Crystal  Space group  Case  Method  Remark  Result  observed
chalcopyrite copper indium diselenide (110) surface  -  8.3 Å film  PBEsol+D3(BJ)  doubtful: it includes the strain energy of another functional's geometry  surface energy σ 0.64 J m-2  -
BiSbS3  P21/m  sheet, 2 layers  optB88-vdW  -  ionization potential 6.25 eV  -
SrFePdGe2  I-4m2  -  MACE-MPA-0 (machine-learned potential)  -  ΔE_f -0.48 eV/atom  -
AsP  R3m  (11-20) surface, 5.4 Å film  GGA-PBEsol  -  ionization potential 5.00 eV  -
GeAsSe  Pnna  freestanding sheet, 1 layer  HSEsol  -  calculated band gap 2.77 eV  -
wurtzite SiGe  -  arsenic-for-germanium substitution, 25% As  PBE0  doubtful  total magnetization of the cell 0.375 μB; largest on-site spin moment 0.066 μB  -
MnP (manganese phosphide)  Pnma  (100) face, 10.3 Å film  GGA-PBE  -  calculated band gap 0.00 eV  bulk MnP (Pnma): band gap 0 eV (a metal, no gap)
Ti2Co3Al3  R3m  (11-20) surface, 5.5 Å film  GGA-PBEsol  -  magnetic moment per atom 0.57 μ_B/atom  -
Al2PAs  R3m  -  GGA-PBEsol  -  directionally averaged hole effective mass (harmonic mean) 0.277 m_0; shear modulus (VRH average) 42.30 GPa; Hill Young's modulus E_H 107.7 GPa; elastic stiffness coefficient c11 143.9 GPa; elastic stiffness coefficient c12 51.38 GPa  -
LiAlO2 (lithium aluminate)  P41212  (001) face, 4.7 Å film  PBEsol+D3  -  ionization potential 6.09 eV  -
Fe  -  (001) film, about 13 Å thick, with Ta for the outermost Fe  GGA-PBE  -  magnetic moment per atom 1.67 μ_B/atom  -
MoB  I41/amd  (110) surface, 6.6 Å film  GGA-PBE  -  density of states within about 0.4 eV of the Fermi energy 0.511 states/eV per atom  -